Computed values

When NaLiZn2Sb2 (space group P-4m2) is calculated with r2SCAN+rVV10, the volume per atom is 21 Å³ per atom.
When rhombohedral Ba2AlNbO6 (space group R-3m, rhombohedral) is calculated with r²SCAN, the volume per atom is 13 Å³ per atom.
We ran r²SCAN on rhombohedral Rh2Ir7C (space group R3m, rhombohedral) and found that its volume per atom is 13 Å³ per atom.
We ran r²SCAN on tetragonal MoIr (space group P4/mmm, tetragonal) and found that its volume per atom is 15 Å³ per atom. Experiment gives MoIr (Pmma) a volume of 14.64 Å³/atom (diffraction).
We ran r²SCAN on rhombohedral Li3Pt2 (space group R-3m, rhombohedral) and found that its volume per atom is 14 Å³ per atom.
When Nb3B2S2 (space group P-6m2) is calculated with r²SCAN, the volume per atom is 13 Å³ per atom.
We ran r²SCAN on hexagonal NaNb3B8 (space group P6/mmm, hexagonal) and found that its volume per atom is 9 Å³ per atom.
We ran r2SCAN+rVV10 on monoclinic Mg2P2Se6 (space group P21/c, monoclinic) and found that its volume per atom is 23 Å³ per atom. In the lab, Mg2P2Se6 (R-3) shows a volume of 23.91 Å³/atom (diffraction).
When tetragonal ThNb2Ge2C (space group P4/mmm, tetragonal) is calculated with r2SCAN+rVV10, the volume per atom is 18 Å³ per atom.
When tetragonal KCu2Se2 (space group I4/mmm, tetragonal) is calculated with r2SCAN+rVV10, the volume per atom is 21 Å³ per atom. Measurements on KCu2Se2 (Fmmm) find a volume of 21.91 Å³/atom (diffraction).
We ran r²SCAN on monoclinic RbSeO2F (space group Pc, monoclinic) and found that its volume per atom is 18 Å³ per atom.
When monoclinic AgHgAuS2 (space group P21/m, monoclinic) is calculated with r2SCAN+rVV10, the volume per atom is 23 Å³ per atom.